DFT results

ReSSe (No. 164) by DFT-PBE -> calculated band gap 0.00 eV [observed: ReSSe (alloy, P-1): optical gap = 1.39 eV (exciton peak in optical absorption)]
cubic AlP, +1.2% biaxial strain in the (110) plane by GW (G0W0 from PBE) -> calculated band gap 2.26 eV [observed: unstrained AlP (cubic, F-43m): band gap = 2.42 eV]